Formula & Space group & observed & Functional & Result \\
\hline
ZrCl4 & C2/m & - & r2SCAN+rVV10 & total (electronic + ionic) dielectric constant 21.0 \\
Li2CO3 & Cmc21 & Li2CO3 (C2/c): volume = 9.73 Å³/atom (diffraction) & DFT-r2SCAN & mean atomic volume 9.4 Å^3/atom \\
Sr2GeO4 & Fddd & - & DFT-r2SCAN & conduction-band effective mass 0.42 m0 \\
ordered GeTe0.5Se0.5 & R3m & - & r2SCAN+rVV10 & mass density 5.84 g/cm3; energy relative to competing phases 53 meV per atom; cohesive energy 3.43 eV atom⁻¹ \\
WLiRbO4 & P63 & - & DFT-r2SCAN & clamped-ion dielectric permittivity ε(∞) 2.50; frequency of the softest optical mode at the Brillouin-zone center 36 cm^-1; maximum zone-center phonon frequency with LO-TO splitting 963 cm^-1 \\
LaI3 & Cmcm & band gap = 3.3 eV & r2SCAN+rVV10 & theoretical band-gap energy 2.16 eV \\
RhSb2 & Pa-3 & - & DFT-r2SCAN & total magnetic moment per atom 0.00 μB/atom \\
TlTe2 & I4/mmm & - & r2SCAN+rVV10 & smallest principal plasma frequency ħω_p 0.44 eV; solar absorptance αs (flat surface) 32 %; −Re(ε)/Im(ε) at a wavelength of 633 nm 2.69; reflectance (633 nm) 72 %; light transmittance τv of a layer of thickness 10 nm under daylight illumination 79 %; reflectivity difference ΔR between polarisations at λ = 633 nm 60 points \\
Hg4RhLi3 & Im-3m & - & DFT-r2SCAN & mass density 11.33 g/cm3; energy relative to competing phases 7 meV per atom; cohesive energy 1.79 eV atom⁻¹; D(EF) 0.46 per eV per atom \\
TaNa3Te4 & I-43m & - & r2SCAN+rVV10 & formation energy from the elements -0.74 eV atom⁻¹ \\
BeCN2 & Cc & - & r2SCAN+rVV10, averaged at 300 K & direction-averaged hole mass 1.61 m0 \\
Ru2B3 & P63/mmc & - & DFT-r2SCAN & TD-DFT optical penetration depth δp at λ = 30.4 nm 21.4 nm; TD-DFT optical penetration depth δp at λ = 58.4 nm 5.0 nm; TDDFT reflectance at 30.4 nm 1.44 %; TDDFT reflectance at 58.4 nm 35.8 % \\